Calculated properties

[SCAN+rVV10] CuNb2Sb3 [P-4m2, no. 115]: cell volume per atom = 19.3 Å³ per atom
[optB88-vdW] Ta5Fe4Cu [P4/mmm, no. 123] (remark: doubtful: it includes the strain energy of another functional's geometry): formation energy per atom = -0.10 eV per atom
[PET-OMat-S (machine-learned potential)] HfZrNbN3 [P3m1, no. 156]: cell volume per atom = 11.6 Å³ per atom
[WC] PtGe2SSe2 [P3m1] (remark: doubtful: it includes the strain energy of another functional's geometry): formation energy per atom = -0.17 eV per atom
[PBEsol] CrAlF6 [P4/mmm], P4/mmm order with 67% unlike pairs: cell volume per atom = 12.7 Å³ per atom
[PBEsol] TaMoPt8 [Cmmm, no. 65] (remark: doubtful: the average over energy may be far from the value at the Fermi level itself, and can even change the other way): DOS within ~0.2 eV of E_F = 1.082 states/eV per atom
[PET-OMat-S (machine-learned potential)] CaTaNbIr3 [I4/mmm, no. 139]: cell volume per atom = 17.5 Å³ per atom
[PBEsol] anatase TiO2: cell volume per atom = 11.3 Å³ per atom [experiment: volume = 11.35 Å³/atom (298 K, diffraction)]
[r2SCAN] Ga4N2PAs [Cm, no. 8], [010]–[100] shear strain: +1.12%: average nearest-neighbor distance = 2.079 angstrom, shortest Ga–X distance (X in the first shell) = 1.955 angstrom, longest Ga bond length in the first coordination shell = 2.388 angstrom
[PET-OMat-S (machine-learned potential)] Ru2PdNi3GeSi2 [Ama2], at 6 GPa: cell volume per atom = 12.3 Å³ per atom
[SevenNet-l3i5 (machine-learned potential)] NaLiAuF6 [P-31c, no. 163]: formation energy per atom = -1.93 eV per atom
[r2SCAN] TaZn2 [Fd-3m, no. 227]: bulk modulus = 169 GPa
[HSE06+BSE] tetragonal CHN, at p = 2 GPa: binding energy of the first direct exciton = 3.577 eV, optical gap (lowest bright exciton) = 5.586 eV, n_BSE(589 nm) = 1.708
[PBEsol] LaNiGaSi [Cmcm, no. 63]: DOS within ~0.2 eV of E_F = 0.588 states/eV per atom, polycrystalline shear modulus in the Voigt-Reuss-Hill approximation = 55.05 GPa, Young's modulus E in the Hill approximation = 140.2 GPa, Poisson's ratio (Hill) = 0.274, speed of sound (longitudinal, polycrystalline) = 5.143 km/s, v_t (polycrystal) = 2.871 km/s
[PBEsol] Y4Hf3 [I4/mmm, no. 139]: elastic tensor component C33 = 75.05 GPa, elastic tensor component C44 = 38.24 GPa, Poisson's ratio (Hill) = 0.285, speed of sound (longitudinal, polycrystalline) = 3.459 km/s, v_t (polycrystal) = 1.897 km/s, θ_D from elastic constants = 211.9 K
[MACE-MPA-0 (machine-learned potential)] Ti2Fe3Co2 [Cm, no. 8]: cell volume per atom = 12.7 Å³ per atom
[MACE-MPA-0 (machine-learned potential)] Ba2IrN6 [Fm-3m, no. 225] (remark: without LO-TO splitting): highest phonon wavenumber at q = 0 (without LO–TO splitting) = 649 1/cm
[PBEsol] Ti2WMoCo8 [P3m1], at 1.5 GPa: relative volume variation = -0.603 %
[SevenNet-l3i5 (machine-learned potential)] Sc3SnP2 [P6_3/mmc, no. 194] (remark: without LO-TO splitting): highest phonon wavenumber at q = 0 (without LO–TO splitting) = 311 1/cm
[PBEsol] NaSbO3 [Cmcm, no. 63], uniaxial [010] strain of +2%, laterally clamped: theoretical electronic band gap = 0.83 eV [experiment: unstrained NaSbO3 (ilmenite, R-3): band gap = 3.6 eV]
[vdW-DF-C09] Hf2Ti2IrCu [P4/mmm, no. 123], under biaxial strain of -3.6% in the (001) plane, other dimensions fixed: DOS within ~0.2 eV of E_F = 0.469 states/eV per atom
[PBEsol] Au2CdGeTe4 [Amm2, no. 38]: DOS within ~0.2 eV of E_F = 0.412 states/eV per atom
[r2SCAN] WO2 [Pbca]: DOS within ~0.4 eV of E_F = 0.313 states/eV per atom
[MACE-MPA-0 (machine-learned potential)] CaYIr2Ga [Imm2, no. 44]: lowest Γ-point phonon frequency excluding acoustic modes (imaginary reported as negative) = 72.29 1/cm
[r2SCAN] Ir3Ni3Ge2Si2 [Cm, no. 8]: DOS within ~0.2 eV of E_F = 0.560 states/eV per atom
[r2SCAN] BaTeBr6 [C2/m, no. 12]: cell volume per atom = 37.1 Å³ per atom
[HSE06] Ba2LuBiO6 [C2/m, no. 12]: shortest Bi nearest-neighbor distance = 2.088 angstrom
[PET-OMAD-S (machine-learned potential)] Ti4CdC3 [P63/mmc]: formation energy per atom = -0.79 eV per atom
[SevenNet-l3i5 (machine-learned potential)] Fe3C2 [Cmcm, no. 63]: lowest Γ-point phonon frequency excluding acoustic modes (imaginary reported as negative) = 104.7 1/cm
[TM] gamma-Si3N4 [Fd-3m, no. 227]: cell volume per atom = 8.3 Å³ per atom [experiment: Si3N4 (P63/m): volume = 10.40 Å³/atom (295 K, diffraction)]
[r2SCAN] Rb2FeSe2O6 [R-3m]: theoretical electronic band gap = 0.99 eV
[r2SCAN] HfTa3Mo4 [P4/mmm]: cell volume per atom = 17.0 Å³ per atom